At the PBE+D3(BJ) level, the (11-20) surface of Ga2AlAs2Sb (P3m1) (8.3 Å film) shows a calculated minimum direct energy gap of 1.213 eV.
At the SCAN level, Ga2InAlS6 (R3) shows a CBM effective mass of 0.17 m₀.
According to HSE06@PBE, the (10-10) face of In2AlGa3N6 (P31m) (9.9 Å film) has a calculated band-gap energy of 2.38 eV.
According to DFT (PBE), the (1 0 0) face of SnNi3 (Pmmn) (4.2 Å film) has a work function Φ of 4.74 eV.
According to DFT (r2SCAN), a neutral vacancy on the silicon sublattice (VSi) in ThSiS (I4/mmm) (30-atom cell, from the pure elements) (remark: doubtful) has a formation energy of 1.40 eV.
At the DFT (LDA) level, 1T-TiSe2 (P-3m1) shows a D(E) averaged from about 0.2 eV below to about 0.2 eV above E_F of 0.327 states/eV per atom and an avg. Fermi velocity v_F of 4.245 10⁵ m/s.
According to DFT (PBEsol), Zn2CaSb2 (P-3m1) has a cell parameter a of 4.422 angstrom and a lattice parameter c of 7.330 angstrom. Measurements on it find a = 4.434, c = 7.449 Å (trigonal CaAl2Si2 type, 173 K, single crystal x-ray diffraction).
At the DFT (PBEsol) level, the (0 0 1) face of SnSTe (F-43m) (16.9 Å film) shows a calculated band-gap energy of 0.00 eV.
At the DFT (r2SCAN) level, Mg2H4MoWO10 (P1) shows a calculated band-gap energy of 4.57 eV.
According to DFT (PBE), the (10-10) surface of wurtzite CdS (P63mc) (14.6 Å film) has a calculated minimum direct energy gap of 1.329 eV. In the lab, bulk CdS (wurtzite, P63mc) shows a band gap of 2.42 eV (at Γ).
According to DFT (r2SCAN), Pd3Ni5Si2Ge6 (Pm) has a cell volume per atom of 14.1 Å³/atom.
At the DFT (PBEsol) level, a neutral hydrogen interstitial (H_i) in K2Na3F5 (R-3m) (30-atom cell) shows a cell spin magnetic moment of 1 Bohr magnetons and a maximum spin magnetic moment on a single atom of 0.240 Bohr magnetons.
According to PBE+D3(BJ), an arsenic-on-sulfur substitution (AsS) in WTaS2Se2 (P-6m2) (12.5% As) has a D(E) averaged from about 0.4 eV below to about 0.4 eV above E_F of 0.415 states/eV per atom.
At the DFT (PBE) level, zinc-blende SnC shows a largest normal-mode wavenumber at the simulation cell's Brillouin-zone center of 614.4 cm-1.
According to DFT (PBE), the (11-20) surface of R8 Si (R-3) (16.5 Å film, hydrogen-capped) has an ionization potential (IP) of 4.38 eV.
At the r2SCAN+D3(BJ) level, GaAlIn4P4As2 (Cm) (remark: doubtful: it includes the strain energy of another functional's geometry) shows an energy of mixing ΔE_mix (reference states: In2GaP2As and In2AlP2As, both in space group Cm) of -2.863 meV per atom.